First-principles data

Formula, Space group, Theory, Shear modulus (isotropic average) [GPa], Isotropic Young's modulus [GPa], Effective isotropic Poisson ratio, Elastic modulus C11 [GPa], Elastic modulus C12 [GPa], Elastic modulus C13 [GPa], measured
3C-SiC, F-43m, BEEF-vdW, 191, 441, 0.153, 388, 124, 124, "shear modulus = 168.3 GPa (β, cubic), Young's modulus = 450 GPa (polycrystal, CVD, average of commercial grades), Poisson's ratio = 0.17 (3C, 298 K, isotropic aggregate average from single-crystal elastic constants), C11 = 390 GPa (cubic), C12 = 132 GPa (give or take 10)"
alpha-spodumene (AlLiO6Si2), -, DFT (PBE), 74.0, 186, 0.260, 201, 82.6, 98.0, "shear modulus = 72 GPa (spodumene, single crystal, 298 K, isotropic average), Poisson's ratio = 0.26 (spodumene, isotropic Voigt-Reuss-Hill average from single-crystal elastic constants); AlLiO6Si2 (keatite type, P41212): Young's modulus = 118 GPa (ceramic)"
delafossite cuprous chromite, -, vdW-DF2, 54.6, 145, 0.326, 197, 64.7, 108, C11 = 242 GPa (experimental value quoted from Aktas et al.)
gadolinium aluminate perovskite, -, r²SCANh, 126, 315, 0.247, 311, 126, 124, "shear modulus = 120 GPa (perovskite, isotropic aggregate)"
BeTe, F-43m, AM05, 40.9, 99.3, 0.215, 98.4, 38.0, 38.0, "BeTe (F-43m): C11 = 89 GPa (film, Raman frequencies of folded acoustic phonons)"
rutile zinc fluoride, "P42/mnm, No. 136", r²SCAN+rVV10, 33.0, 90.6, 0.374, 129, 114, 101, "shear modulus = 39.4 GPa, Poisson's ratio = 0.341 (rutile, 298 K, Hill average of single-crystal constants, ultrasonic pulse), C11 = 125.5 GPa, C12 = 91.8 GPa, C13 = 83 GPa"
h-lutetium manganite, "P63cm, No. 185", MS2, 79.7, 208, 0.305, 242, 126, 133, -
trigonal lithium niobate, -, vdW-DF3-opt2, 67.6, 170, 0.257, 204, 63.2, 70.6, "shear modulus = 68 GPa, Young's modulus = 170 GPa, Poisson's ratio = 0.25, C11 = 203 GPa (trigonal, 298 K), C12 = 54.72 GPa (single crystal, 299 K), C13 = 75.2 GPa (single crystal, constant electric field)"
NaCl-type ytterbium phosphide, -, BLYP, 35.4, 88.5, 0.252, 137, 20.7, 20.7, "C11 = 270.3 GPa (NaCl structure, single crystal, Brillouin scattering), C12 = 150.4 GPa (NaCl structure, single crystal, Brillouin scattering)"
cubic vanadium nitride, -, vdW-DF-cx, 168, 433, 0.288, 675, 172, 172, "shear modulus = 159 GPa (isotropic average), Young's modulus = 380 GPa (cubic, 298 K); VN (Fm-3m): Poisson's ratio = 0.256 (film, VRH average of measured elastic constants); VN (cubic, Fm-3m): C11 = 530 GPa (epitaxial single-crystal film on MgO(001), 1.2 um thick, SAW velocity directional variation), C12 = 142 GPa (epitaxial single-crystal film on MgO(001), 2.6 um thick, SAW velocity directional variation)"
neodymium hexaboride (NdB6), "Pm-3m, No. 221", revTPSS, 115, 284, 0.237, 481, 29.9, 29.9, "C11 = 469 GPa (single crystal, 200 K, ultrasonic), C12 = 73 GPa (single crystal, 200 K, ultrasonic)"
cubic boron phosphide, -, BLYP, 159, 351, 0.105, 328, 58.5, 58.5, "shear modulus = 136 GPa, Young's modulus = 362 GPa (polycrystal, nanoindentation), Poisson's ratio = 0.19, C11 = 315 GPa (293 K), C12 = 83 GPa (single crystal, picosecond interferometry at room temperature)"